triclinic CuWO4 (P-1): theory against experiment

Volume
- calculated, revPBE+D3: 11.31 Å³/atom
- calculated, HSE: 11.39 Å³/atom
- calculated, BEEF-vdW: 12.13 Å³/atom
- calculated, AM05: 11.42 Å³/atom
- calculated, r²SCAN: 11.13 Å³/atom
- calculated, r2SCAN, at 300 K with vibrations: 11.23 Å³/atom
- calculated, DFT-LDA: 10.55 Å³/atom
- calculated, r2SCANh: 11.07 Å³/atom
- calculated, GGA-PBEsol: 11.04 Å³/atom
- calculated, PBE0: 11.36 Å³/atom
- calculated, PBEsol, at 300 K with vibrations, on the crystal relaxed again in that: 11.17 Å³/atom
- calculated, vdW-DF3-opt2: 11.21 Å³/atom
- calculated, revTPSS: 11.24 Å³/atom
- calculated, BLYP: 12.86 Å³/atom
- expt.: 11.10 Å³/atom (diffraction)
- expt.: 11.02 Å³/atom (diffraction)

Formation energy
- calculated, HSE: -1.66 eV/atom
- calculated, r2SCAN+rVV10, corrected for spin-orbit coupling: -1.823 eV/atom
- calculated, revTPSS: -1.52 eV/atom
- calculated, BLYP: -1.735 eV/atom
- calculated, MS2: -1.638 eV/atom
- calculated, PBE+U: -1.703 eV/atom
- calculated, GGA-PBE: -1.586 eV/atom
- calculated, HSE06, corrected for spin-orbit coupling: -1.651 eV/atom
- calculated, GGA-PBEsol: -1.628 eV/atom
- calculated, DFT-LDA: -1.869 eV/atom
- calculated, r²SCAN: -1.795 eV/atom
- calculated, PBE0: -1.669 eV/atom
- calculated, HSE06+D3: -1.602 eV/atom
- calculated, optB88-vdW: -1.818 eV/atom
- expt.: -1105 kJ/mol, or -1.9088 eV/atom (formation enthalpy, 298 K)

Highest zone-center phonon (calculated without LO-TO splitting)
- calculated, r²SCAN: 895 cm⁻¹
- calculated, r2SCAN+U: 906 cm⁻¹
- calculated, PBEsol+U: 890 cm⁻¹
- expt.: 905.9 cm⁻¹ (single crystal, Raman scattering)
- expt.: 906 cm⁻¹ (single crystal, Raman scattering)

Bulk modulus
- calculated, rVV10: 109 GPa
- calculated, PBE, Reuss's bound, as under hydrostatic pressure: 35.6 GPa
- calculated, HSE06, Reuss's bound, as under hydrostatic pressure: 59.5 GPa
- calculated, HSEsol, Reuss's bound, as under hydrostatic pressure: 88.6 GPa
- calculated, PBE0: 102 GPa
- calculated, PBE+U: 78.1 GPa
- calculated, GGA-PBE: 75.8 GPa
- calculated, r²SCAN: 117 GPa
- calculated, HSE: 99 GPa
- calculated, B3LYP, Reuss's bound, as under hydrostatic pressure: 39.5 GPa
- calculated, HSE06+D3, Reuss's bound, as under hydrostatic pressure: 103 GPa
- calculated, r2SCAN, Reuss's bound, as under hydrostatic pressure: 85.8 GPa
- calculated, DFT-LDA: 133 GPa
- calculated, vdW-DF3-opt2: 111 GPa
- expt.: 139 GPa (triclinic cuproscheelite, high-pressure powder x-ray diffraction)

Electronic dielectric constant
- calculated, HSE06, on the structure from r2SCAN+U: 4.87
- calculated, r2SCAN shifted to the HSE06 gap: 5.05
- calculated, PBEsol+U: 5.93
- calculated, HSE: 4.85
- expt.: 4.5 (along c, fit to index dispersion from interference fringes)

Density
- calculated, r2SCAN+rVV10: 7.89 g/cm³
- calculated, r2SCAN+U+rVV10: 7.87 g/cm³
- calculated, r²SCAN: 7.74 g/cm³
- calculated, GGA-PBEsol: 7.77 g/cm³
- calculated, HSE: 7.56 g/cm³
- calculated, r2SCAN+U: 7.73 g/cm³
- expt.: 7.5 g/cm³ (298 K)
- expt.: 7.79 g/cm³ (distorted wolframite, single crystal, X-ray density, X-ray diffraction)

Band gap
- calculated, PBEsol with ACBN0's U's, on the r2SCAN structure: 1.42 eV
- calculated, rVV10: 0.60 eV
- calculated, optB88-vdW: 0.45 eV
- calculated, MS2: 1.49 eV
- calculated, B3LYP, on the r2SCAN structure: 3.52 eV
- calculated, GGA-PBE: 0.75 eV
- calculated, vdW-DF-C09: 0.00 eV
- calculated, HSE: 3.52 eV
- calculated, mBJ, on the r2SCAN structure: 2.46 eV
- calculated, PBE0: 4.34 eV
- calculated, DFT-LDA: 0.13 eV
- calculated, TPSS: 0.26 eV
- calculated, GGA-PBEsol: 0.37 eV
- calculated, rev-vdW-DF2: 0.52 eV
- expt.: 2.25 eV
- expt.: 2.3 eV (triclinic, wolframite-related, 300 K, optical absorption)